With r2SCAN+rVV10, we obtain for trigonal MgB2H8 [P-3m1] a computed bandgap of 5.26 eV. With DFT-PBEsol, we obtain for GaAlPSb [P3m1] (+1% biaxial strain in the (0001) plane) an atomic volume of 24.8 Å³ per atom. Calculations on cubic CSiO4 [F-43m] with AM05 yield an E_form of -1.65 eV atom⁻¹. With DFT-r2SCAN, we obtain for cubic GaFe3O [Pm-3m] a computed bandgap of 0.00 eV. With r2SCAN+rVV10, we obtain for CrSBr [Pmmn] an atomic volume of 22.2 Å³ per atom. Calculations on hexagonal SbTaP2I2 [P-6m2] (P = 1.5 GPa) with PBE+D3(BJ) yield a DOS within ~0.2 eV of EF of 0.414 states/eV per atom. With MACE-MPA-0+D3(BJ) (machine-learned potential), we obtain for trigonal Ti3SrBa2O9 [P3m1] an elastic stiffness coefficient c44 of 49.40 GPa, a Poisson's ratio (Voigt–Reuss–Hill average) of 0.275, a polycrystalline longitudinal elastic wave velocity vl of 6.192 km/s, an isotropic aggregate VS of 3.452 km/s and a θD from the mean sound velocity of 489.8 K. In the lab, InN (P63mc) shows a volume of 15.39 Å³/atom (diffraction). With DFT-PBE, we obtain for wurtzite indium nitride [P6_3mc] an atomic volume of 16.0 Å³ per atom.